Calculated properties

compound, symmetry, case, theory, remark, result, experiment
BaSrZr2O6, Pmm2, -, PBEsol, -, density 5.814 g/cm³; mean distance to the nearest neighbour 2.206 Å; lattice constant a 4.152 Å; lattice constant b 8.298 Å; lattice constant c 4.172 Å; mean distance from the Sr site to its 4 nearest neighbours 2.709 Å, -
tetragonal zirconium dihydride, -, at 8 GPa, PW91, -, density of states within about 0.2 eV of the Fermi level 0.186 states/eV per atom, -
2H delafossite silver cobalt oxide, -, +2.25% biaxial strain in the (0001) plane, r2SCAN, -, volume 11.2 Å³ per atom, -
cubic perovskite strontium hafnate, -, -, r2SCAN, -, density 7.536 g/cm³; lattice constant a 4.106 Å, "a = 4.08 Å (perovskite, cubic perovskite cell); SrHfO3 (perovskite): density = 7.74 g/cm³ (from unit-cell volume)"
ordered Cd0.5Zn0.5S, P3m1, -1% uniaxial strain along [0001], HSE06@PBE, -, calculated band gap 2.48 eV, -
GeSb2Se4, I-4m2, -, PBE, -, volume 26.6 Å³ per atom, -
MgHfSi2O7, C2, -, PBE, -, calculated band gap 4.85 eV, -
zinc silicon nitride, P3m1, at 5 GPa, LDA, -, volume 9.9 Å³ per atom, -
ordered Hf0.5Zr0.5N, P-6m2, +1.2% uniaxial strain along [0001], PBE, without LO-TO splitting, top optical phonon 610 cm⁻¹, -
Pb3Ta2O8, C2, -, PBEsol, -, hole mass (harmonic mean over directions) 1.259 m_e, -
Sr2RuNbO6, I4/m, -0.75% biaxial strain in the (001) plane, PBEsol+D3(BJ)-ATM, -, volume 12.0 Å³ per atom, -
galena (PbS), Fm-3m, started as R3m, r2SCAN, -, bulk modulus 61 GPa, bulk modulus = 52.8 GPa
YScN2, P4/mmm, -, WC, -, energy of formation -1.91 eV per atom, -
TiSiC2, P-4m2, -, PBE, without LO-TO splitting, top optical phonon 752 cm⁻¹, -
delta-molybdenum mononitride, P63mc, +2% biaxial strain in the (0001) plane, LDA, -, "density of states within about 0.4 eV of the Fermi level 0.384 states/eV per atom; energy relative to the unstrained cell 14.87 meV/atom; mean in-plane stress, positive in tension 11.93 GPa", -
Ti5CoSb2, I4/mcm, +3% biaxial strain in the (100) plane, r2SCAN+rVV10, -, density of states within about 0.4 eV of the Fermi level 1.217 states/eV per atom, -
ordered CdSe0.2Te0.8, I4/mmm, at 4 GPa, PBEsol, -, volume 24.7 Å³ per atom, -
GaAlO3, R32, +1% biaxial strain in the (0001) plane, PBEsol, -, calculated smallest direct gap 3.955 eV, "GaAlO3 (alloy, R-3c): band gap = 6.45 eV (film, XPS energy-loss onset)"
K2TaNbO6, P4mm, +1.6% biaxial strain in the (001) plane, PBE, -, "energy relative to the unstrained cell 7.207 meV/atom; mean in-plane stress, positive in tension 5.610 GPa", -
CoAg2Cu2, R3m, "+1.5% biaxial strain in the (0001) plane, other dimensions held", PBEsol, -, net moment 0.33 μB per atom, -
paraelectric LiNbO3, R-3c, +3% biaxial strain in the (0001) plane, r2SCAN, -, "energy relative to the unstrained cell 16.07 meV/atom; mean in-plane stress, positive in tension 7.963 GPa", -
4H-silicon carbide, -, started as P63mc, GFN1-xTB (tight binding), -, calculated smallest direct gap 3.118 eV, "SiC (3C, F-43m): smallest direct gap = 6.0 eV (298 K)"
RuFeGa2, P4/mmm, at 6 GPa, LDA, -, density of states within about 0.2 eV of the Fermi level 0.963 states/eV per atom; mean Fermi velocity 3.408 10⁵ m/s; spin polarisation near the Fermi level -36.94 %, -
RhCo4Ag, P-6, -, PBEsol, -, density of states within about 0.2 eV of the Fermi level 0.838 states/eV per atom; spin polarisation near the Fermi level -66.80 %; largest spin moment on one atom 1.841 μB, -
GaAl2As3, I-4m2, on the lattice of GaAl2P3, PBEsol, -, shear modulus (Hill average) 40.07 GPa; Young's modulus (Hill average) 107.7 GPa; elastic constant C11 179.4 GPa; elastic constant C12 67.95 GPa; elastic constant C13 97.60 GPa, -
chalcopyrite zinc silicon arsenide, I-42d, -, MS2, -, calculated band gap 1.38 eV, "band gap = 1.7 eV (chalcopyrite, 300 K, direct)"
Bi2FeAlO6, R3, "+3% biaxial strain in the (0001) plane, other dimensions held", r2SCAN, not the ground state, mean distance to the nearest neighbour 1.997 Å; shortest distance from Al to its first shell of neighbours 1.900 Å; longest distance from Al to its first shell of neighbours 2.031 Å, -
TeSe, C2, C2 order with 100% unlike pairs, r2SCAN+D3(BJ), doubtful: it includes the strain energy of another functional's geometry, energy of formation -0.01 eV per atom, -
MnNiF4, Cmmm, -, PET-OMat-S (machine-learned potential), not the ground state, lowest optical phonon at the zone centre (negative if imaginary) 53.64 cm⁻¹, -
TaZr3N4, R-3m, -, WC, -, density of states within about 0.2 eV of the Fermi level 0.354 states/eV per atom, -
CdHgSSe, R3m, +1.6% uniaxial strain along [0001], Stillinger-Weber (force field), -, "energy relative to the unstrained cell 1.713 meV/atom; uniaxial stress, positive in tension 1.307 GPa", -
IrRu3Si4, Pm, -, PBE, -, density of states within about 0.2 eV of the Fermi level 0.505 states/eV per atom, -